Y9C4OI8 (Pmmn): calculated and measured properties

Volume. Calculations give 27.4 Å³/atom with r2SCAN+rVV10. Measurements give 27.47 Å³/atom (diffraction).